* Co1 Mn1 Ni2 in No. 47, uniaxially strained by -1% along [001]: r²SCAN net moment 0.00 μB/atom
* BaSrNiWO6 in F-43m: mBJ net moment 0.20 μB/atom
* BaEuSnS4 in P21/c: PBE+U net moment 1.00 μB/atom
* B2 CoFe: r²SCAN net moment 2.40 μB/atom; vs observed: saturation moment per atom 2.35 μB (CsCl type (B2), atomically ordered)
* Co1 Mn1 in No. 187, in the unit cell of TiCo: GGA-PBEsol net moment 2.28 μB/atom
* Co1 Fe2 Ni4 Pd1 in No. 47: GGA-PBEsol net moment 1.29 μB/atom
* LiMnF3 in R-3: HSE (remark: not the ground state) net moment 1.00 μB/atom
* B1 Fe1 in No. 62, moments aligned ferromagnetically: PW91 net moment 0.56 μB/atom; vs observed: B1 Fe1 (Pnma): saturation moment per atom 0.549 μB (powder, magnetometry)
* C1 Cr4 N7 Ti4 in No. 38: GGA-PBEsol (remark: doubtful) net moment 0.56 μB/atom
* V2WMoS8 in P-6m2: HSE net moment 0.17 μB/atom
* ilmenite-type MnTiO3, +2% strain along [0001], no Poisson relaxation: PW91 net moment 0.00 μB/atom
* fcc Fe in No. 225: GGA-PBE (remark: not the ground state) net moment 1.06 μB/atom; vs observed: Fe (fcc, Fm-3m): saturation moment per atom 2.5 μB (film, metastable fcc, epitaxial, high-spin, lattice constant 3.65 A)
* Fe1 Ga2 Te4 in No. 111, pressurized to 1.5 GPa: GGA-PBEsol net moment 0.00 μB/atom
* N2 Pb1 Ti1 in No. 187: GGA-PBE net moment 0.25 μB/atom
* Bi1 I1 Mn2 in No. 156: GGA-PBEsol net moment 0.00 μB/atom
* I4 Li1 V1, free-standing 2D crystal: DFT-LDA (remark: not the ground state) net moment 0.00 μB/atom
* Co3 Ru1 Si4 in No. 146, +1.5% (0001) biaxial strain: r²SCAN net moment 0.25 μB/atom
* Co4 Ti1 W1 in No. 166: LAK net moment 1.17 μB/atom
* Ca1 Cr1 O6 Y2 in No. 148, -1% (0001) biaxial strain: BLYP net moment 0.20 μB/atom
* MoVS4 in P-6m2: optB88-vdW net moment 0.12 μB/atom
* Cu2 Mn1 in No. 62, uniaxially strained by +4.5% along [100]: GGA-PBE net moment 0.00 μB/atom
* Fe1 Ga1 I2 O2, free-standing 2D crystal: GGA-PBEsol net moment 0.00 μB/atom
* Ag1 Ni1 in No. 166: MS2 net moment 0.48 μB/atom
* rutile VO2, uniaxially strained by +2% along [001]: DFT-LDA net moment 0.26 μB/atom
* Ni3 Pt1 in No. 65, +4.5% shear, axes [010] and [100]: GGA-PBEsol net moment 0.53 μB/atom; vs observed: unstrained Ni0.75Pt0.25 (alloy): saturation moment per atom 0.44 μB
* Ge2 Ni2 Pd3 Si1 V1 in No. 6, -2.4% (001) biaxial strain: GGA-PBEsol net moment 0.14 μB/atom
* Ca1 F6 Mn1 Na1 in No. 15: PBE+U net moment 0.44 μB/atom
* A-Gd2O3, -0.5% (0001) biaxial strain: GGA-PBEsol net moment 2.80 μB/atom
* Cr1 Ni1 Si1 in No. 62: GGA-PBE net moment 0.00 μB/atom
* F6 Li2 Mn1 in No. 163: GGA-PBEsol net moment 0.33 μB/atom
* S4 Sn1 V1 in No. 10, +1.6% strain along [001], no Poisson relaxation: PBE+D3(BJ) net moment 0.12 μB/atom
* Co3 Ru2 Ta1 in No. 156: GGA-PBEsol net moment 0.51 μB/atom